DFT results

BaTb2PdO5 (Pnma) by DFT-PBEsol => volume 14.2 Å³/atom; vs measured: BaTb2PdO5 (P4/mbm): volume 14.06 Å³/atom (diffraction)
MoSI (F-43m) by DFT (r2SCAN) => volume 23.9 Å³/atom
Pt2VO6 (I4/m) by r²SCAN+U => volume 13.0 Å³/atom
(NO)(PF6) (P21) by r²SCAN+rVV10 => volume 11.7 Å³/atom
Mg11SnAs8 (P-3m1) by r²SCAN+rVV10 => volume 21.7 Å³/atom
Sb3AsO6 (P21) by r²SCAN+rVV10 => volume 16.2 Å³/atom
NH4ZnF3 (P-4m2) by r²SCAN+rVV10 => volume 7.6 Å³/atom
NiWSe2Cl2 (P3m1) by r²SCAN+rVV10 => volume 20.2 Å³/atom
Cu2Si2As3P (Pmn21) by DFT (r2SCAN) => volume 19.5 Å³/atom
Ba4Zr2SnTeO12 (R3) by DFT (r2SCAN) => volume 15.0 Å³/atom
TlIn3F6 (P4/mmm) by r²SCAN+rVV10 => volume 17.5 Å³/atom
Ta3S2 (Aem2) by r²SCAN+rVV10 => volume 18.1 Å³/atom; vs measured: volume 18.05 Å³/atom (diffraction)
Sc2CoIn (P4/mmm) by DFT (r2SCAN) => volume 19.1 Å³/atom
TlInSe2 (I4/mcm) by HSE06+D3 => volume 26.6 Å³/atom; vs measured: volume 27.77 Å³/atom (diffraction)
KTa2RuTe3 (P21/m) by vdW-DF3-opt2 => volume 26.4 Å³/atom
Na2NiO2 (Immm) by r²SCAN+U => volume 12.2 Å³/atom; vs measured: Na2NiO2 (Cmc21): volume 11.84 Å³/atom (diffraction)
CsSrBiO3 (P213) by DFT (r2SCAN) => volume 24.2 Å³/atom
CuAlS2 (P-42c) by DFT (r2SCAN) => volume 18.4 Å³/atom; vs measured: CuAlS2 (I-42d): volume 18.38 Å³/atom (diffraction)
CaNb2O6 (C2/m) by DFT (r2SCAN) => volume 13.8 Å³/atom; vs measured: CaNb2O6 (Pbcn): volume 12.41 Å³/atom (diffraction)
GeTe (P63mc) by r²SCAN+rVV10 => volume 28.4 Å³/atom; vs measured: GeTe (Fm-3m): volume 27.27 Å³/atom (diffraction)
PbZr4S7 (R-3m) by r²SCAN+rVV10 => volume 22.7 Å³/atom
Cu2HgSiSe4 (Pmn21) by DFT (r2SCAN) => volume 22.5 Å³/atom
TlSn4 (P-3m1) by DFT (r2SCAN) => volume 34.4 Å³/atom
RbCuS (P63/mmc) by hybrid DFT (HSE06) => volume 23.8 Å³/atom
NaCl-type BaO by DFT (r2SCAN) => volume 21.3 Å³/atom
Hg2GaTe3Br (Pc) by r²SCAN+rVV10 => volume 33.4 Å³/atom
skutterudite-type NiP3 by DFT (r2SCAN) => volume 14.8 Å³/atom; vs measured: volume 14.92 Å³/atom (diffraction)
Ba2AgAsTe (P63/mmc) by r²SCAN+rVV10 => volume 33.1 Å³/atom
Cs2Te (P-3m1) by HSE06+D3 => volume 48.2 Å³/atom
BiIn7Sb2Te6 (P1) by hybrid DFT (HSE06) => volume 36.5 Å³/atom
KGeTaO5 (Pna21) by DFT (r2SCAN) => volume 15.5 Å³/atom; vs measured: volume 15.31 Å³/atom (diffraction)
CdSb2 (P41212) by r²SCANh => volume 35.7 Å³/atom